| compound | symmetry | functional | result | lab value |
|---|---|---|---|---|
| BaCu(CO₃)F₂ | P6₃/m, hexagonal | r2SCAN meta-GGA | pressure coefficient of the band gap dE_g/dP -1.1 meV/GPa; calculated band gap volume deformation potential 0.08 eV; calculated aV (lowest direct gap) -0.11 eV; logarithmic volume derivative of the magnetic moment 0.00; bulk modulus under hydrostatic loading 71.1 GPa | - |
| CsBe4(BO3)3 | Pnma | r2SCAN meta-GGA | pressure coefficient of the band gap dE_g/dP 84.3 meV/GPa; calculated band gap volume deformation potential -6.23 eV; calculated aV (lowest direct gap) -6.63 eV; bulk modulus under hydrostatic loading 73.9 GPa | - |
| BaAg₂SnTeS₃ | P1, triclinic | r2SCAN+rVV10 | pressure coefficient of the band gap dE_g/dP -48.5 meV/GPa; calculated band gap volume deformation potential 1.45 eV; bulk modulus under hydrostatic loading 29.9 GPa | - |
| diindium trisulfide | Fddd, orthorhombic | r2SCAN meta-GGA | pressure coefficient of the band gap dE_g/dP -36.3 meV/GPa; calculated band gap volume deformation potential 1.87 eV; calculated aV (lowest direct gap) 0.20 eV; bulk modulus under hydrostatic loading 51.4 GPa | In2S3 (I41/amd): bulk modulus 57 GPa (powder, 300 K, synchrotron X-ray diffraction in a diamond anvil cell); In2S3 (spinel, Fd-3m): pressure slope of the gap 76 meV/GPa (298 K, indirect gap, optical absorption) |
| BiZnVO₅ | P2₁/c, monoclinic | r2SCAN meta-GGA | pressure coefficient of the band gap dE_g/dP -2.3 meV/GPa; calculated band gap volume deformation potential 0.17 eV; calculated aV (lowest direct gap) 0.03 eV; bulk modulus under hydrostatic loading 72.4 GPa | - |
| Sn₂GeS₄ | P2₁/m, monoclinic | r2SCAN+rVV10 | pressure coefficient of the band gap dE_g/dP -139 meV/GPa; calculated band gap volume deformation potential 2.93 eV; bulk modulus under hydrostatic loading 21.1 GPa | - |
| CdAl₄O₇ | C2/c, monoclinic | r2SCAN meta-GGA | pressure coefficient of the band gap dE_g/dP 52.6 meV/GPa; calculated band gap volume deformation potential -7.33 eV; calculated aV (lowest direct gap) -7.33 eV; bulk modulus under hydrostatic loading 140 GPa | - |
| rhombohedral aluminium trifluoride | - | r2SCAN meta-GGA | pressure coefficient of the band gap dE_g/dP 159 meV/GPa; calculated band gap volume deformation potential -6.11 eV; calculated aV (lowest direct gap) -6.11 eV; bulk modulus under hydrostatic loading 38.5 GPa | bulk modulus 53.06 GPa (powder, 295 K, diamond-anvil X-ray diffraction) |
| CaRhTeO6 | P312 | r2SCAN meta-GGA | pressure coefficient of the band gap dE_g/dP -11.5 meV/GPa; calculated band gap volume deformation potential 1.15 eV; calculated aV (lowest direct gap) 0.84 eV; logarithmic volume derivative of the magnetic moment 0.09; bulk modulus under hydrostatic loading 100 GPa | - |
| HfCrRuAl | F-43m, cubic | r2SCAN meta-GGA | pressure coefficient of the band gap dE_g/dP 8.5 meV/GPa; calculated band gap volume deformation potential -1.43 eV; calculated aV (lowest direct gap) -1.61 eV; logarithmic volume derivative of the magnetic moment 0.85; bulk modulus under hydrostatic loading 169 GPa | - |
| VN3S2Br2 | P-1 | r2SCAN+rVV10 | pressure coefficient of the band gap dE_g/dP -84.5 meV/GPa; calculated band gap volume deformation potential 1.35 eV; calculated aV (lowest direct gap) 1.31 eV; bulk modulus under hydrostatic loading 16.0 GPa | - |
| CsAc(CO₃)₂ | C2/c, monoclinic | r2SCAN meta-GGA | pressure coefficient of the band gap dE_g/dP 78.7 meV/GPa; calculated band gap volume deformation potential -3.22 eV; calculated aV (lowest direct gap) -3.51 eV; bulk modulus under hydrostatic loading 40.9 GPa | - |
| rhombohedral perovskite lanthanum aluminium oxide | - | r2SCAN meta-GGA | pressure coefficient of the band gap dE_g/dP -6.4 meV/GPa; calculated band gap volume deformation potential 1.29 eV; calculated aV (lowest direct gap) 1.88 eV; bulk modulus under hydrostatic loading 201 GPa | bulk modulus 177 GPa (rhombohedral perovskite, XRD) |
| TiMo(PO₄)₃ | R3c, rhombohedral | r2SCAN+U | pressure coefficient of the band gap dE_g/dP 25.9 meV/GPa; calculated band gap volume deformation potential -1.55 eV; calculated aV (lowest direct gap) -1.55 eV; logarithmic volume derivative of the magnetic moment 0.06; bulk modulus under hydrostatic loading 59.6 GPa | - |
| Ba₂VS₃F₂ | Pnma, orthorhombic | r2SCAN meta-GGA | pressure coefficient of the band gap dE_g/dP -14.2 meV/GPa; calculated band gap volume deformation potential 0.62 eV; calculated aV (lowest direct gap) 0.67 eV; logarithmic volume derivative of the magnetic moment 0.35; bulk modulus under hydrostatic loading 43.3 GPa | - |
| cubic SrF2 | Fm-3m | r2SCAN meta-GGA | pressure coefficient of the band gap dE_g/dP 73.6 meV/GPa; calculated band gap volume deformation potential -5.48 eV; calculated aV (lowest direct gap) -5.36 eV; bulk modulus under hydrostatic loading 74.4 GPa | bulk modulus 67 GPa |
| GaPTeSe3 | P1 | r2SCAN+rVV10 | pressure coefficient of the band gap dE_g/dP -151 meV/GPa; calculated band gap volume deformation potential 3.33 eV; calculated aV (lowest direct gap) 0.64 eV; bulk modulus under hydrostatic loading 22.1 GPa | - |
| Ga₂Al₂Sb₂O₉ | Pbam, orthorhombic | r2SCAN meta-GGA | pressure coefficient of the band gap dE_g/dP -23.8 meV/GPa; calculated band gap volume deformation potential 2.83 eV; calculated aV (lowest direct gap) 2.70 eV; bulk modulus under hydrostatic loading 119 GPa | - |
| K₃PaF₈ | I4/mmm, tetragonal | r2SCAN meta-GGA | pressure coefficient of the band gap dE_g/dP 43.7 meV/GPa; calculated band gap volume deformation potential -1.62 eV; calculated aV (lowest direct gap) -1.65 eV; bulk modulus under hydrostatic loading 37.2 GPa | - |
| scandium carbodiimide | R-3c, rhombohedral | r2SCAN meta-GGA | pressure coefficient of the band gap dE_g/dP 6.1 meV/GPa; calculated band gap volume deformation potential -0.44 eV; calculated aV (lowest direct gap) -0.11 eV; bulk modulus under hydrostatic loading 71.7 GPa | - |
| La₂InGaSe₅ | Cmc2₁, orthorhombic | r2SCAN+rVV10 | pressure coefficient of the band gap dE_g/dP -245 meV/GPa; calculated band gap volume deformation potential 5.01 eV; calculated aV (lowest direct gap) 4.58 eV; bulk modulus under hydrostatic loading 20.5 GPa | - |
| (ClO₂)BF₄ | Cc, monoclinic | r2SCAN+rVV10 | pressure coefficient of the band gap dE_g/dP 56.6 meV/GPa; calculated band gap volume deformation potential -1.01 eV; calculated aV (lowest direct gap) -1.01 eV; bulk modulus under hydrostatic loading 17.9 GPa | - |
| BaAgF₄ | I4/mcm, tetragonal | r2SCAN meta-GGA | pressure coefficient of the band gap dE_g/dP 4.5 meV/GPa; calculated band gap volume deformation potential -0.25 eV; calculated aV (lowest direct gap) -0.31 eV; logarithmic volume derivative of the magnetic moment 0.07; bulk modulus under hydrostatic loading 54.8 GPa | - |
| LaY₂N₃ | C2/m, monoclinic | r2SCAN meta-GGA | pressure coefficient of the band gap dE_g/dP -10.0 meV/GPa; calculated band gap volume deformation potential 1.53 eV; calculated aV (lowest direct gap) 2.69 eV; bulk modulus under hydrostatic loading 153 GPa | - |